Simulation summary

rev-vdW-DF2 gives a two-dimensional structure of CoPI in Pca2_1, No. 29 (2 layers) a density of electronic states g(E) within roughly 0.2 eV on either side of the Fermi level of 0.612 states/eV per atom.
SCC-DFTB (tight binding) gives a (001)-oriented surface of Ag (10.4 Å film) a density of electronic states g(E) within roughly 0.2 eV on either side of the Fermi level of 0.318 states/eV per atom.
DFT (PBE) gives a (110)-oriented surface of CoFeB in Fmmm, No. 69 (5.3 Å film) a density of electronic states g(E) within roughly 0.2 eV on either side of the Fermi level of 0.905 states/eV per atom, a spin polarisation near the Fermi level of -40.33 % and a max. atomic spin moment m_s of 2.607 Bohr magnetons.
DFT (PBEsol) predicts that a (11-20)-oriented surface of ZnCoOS in P3m1, No. 156 (5.2 Å film) has a density of electronic states g(E) within roughly 0.2 eV on either side of the Fermi level of 0.542 states/eV per atom, a spin polarisation near the Fermi level of -99.99 % and a max. atomic spin moment m_s of 2.289 Bohr magnetons.
DFT (PBEsol) gives the (0001) surface of α-Ti in P63/mmc (18.3 Å film) a density of electronic states g(E) within roughly 0.2 eV on either side of the Fermi level of 1.365 states/eV per atom.
AM05 gives L10 FePt in P4/mmm, No. 123 a density of electronic states g(E) within roughly 0.2 eV on either side of the Fermi level of 0.653 states/eV per atom, an average Fermi velocity of 5.121 10⁵ m/s, a spin polarisation near the Fermi level of -38.88 % and a max. atomic spin moment m_s of 2.907 Bohr magnetons. In the lab, FePt (P4/mmm) shows an ordered moment of 2.8 μB (for Fe, by neutron diffraction, on a bulk sample).
DFT (LDA) gives the (100) surface of TaMn in Cmmm (11.1 Å film) a density of electronic states g(E) within roughly 0.2 eV on either side of the Fermi level of 0.896 states/eV per atom, a spin polarisation near the Fermi level of -1.97 % and a max. atomic spin moment m_s of 3.328 Bohr magnetons.
DFT (r2SCAN) predicts that a (110)-oriented surface of NbO in Pm-3m, No. 221 (9.9 Å film) has a density of electronic states g(E) within roughly 0.2 eV on either side of the Fermi level of 0.537 states/eV per atom.